Computed values

r2SCAN meta-GGA run on monoclinic Ca2Rh2As (space group C2/c) finished: volume = 20 Å³ per atom
r2SCAN meta-GGA run on Co2BeB2 (space group P4/mbm) finished: volume = 8 Å³ per atom
r²SCAN+rVV10 run on Sr3GaP3 (space group Cmce) finished: volume = 26 Å³ per atom; vs observed: volume 26.57 Å³/atom (200 K, diffraction)
r2SCAN meta-GGA run on orthorhombic BaHoAgTe3 (space group Cmcm) finished: volume = 33 Å³ per atom
r2SCAN meta-GGA run on PdCu24Al7 (space group Imm2) finished: volume = 12 Å³ per atom
DFT (PBEsol) run on trigonal Ir3Si2 (space group P-3m1) finished: volume = 14 Å³ per atom
r²SCAN+rVV10 run on Ti10Ga3Sb3 (space group P-62m) finished: volume = 17 Å³ per atom
r2SCAN meta-GGA run on LaPd2Ga (space group Pna21) finished: volume = 20 Å³ per atom
r²SCAN+rVV10 run on tetragonal Sr2TcO4 (space group I4/mmm) finished: volume = 14 Å³ per atom
r2SCAN meta-GGA run on monoclinic Zn2GeSiN4 (space group P21) finished: volume = 11 Å³ per atom
r²SCAN+rVV10 run on monoclinic In2SnI8 (space group C2/m) finished: volume = 43 Å³ per atom
HSEsol run on ZnSc2O4 (space group Fd-3m) finished: volume = 12 Å³ per atom
HSE06 hybrid DFT run on tetragonal Ca2NF (space group I41/amd) finished: volume = 15 Å³ per atom
r2SCAN meta-GGA run on double perovskite Ba2YBiO6 (space group Fm-3m) finished: volume = 16 Å³ per atom; vs observed: volume 15.73 Å³/atom (diffraction)
r2SCAN meta-GGA run on Fe2CuGe2 (space group Pmma) finished: volume = 14 Å³ per atom; vs observed: volume 13.39 Å³/atom (diffraction)
r2SCAN meta-GGA run on PuNi3-type PrNi3 finished: volume = 15 Å³ per atom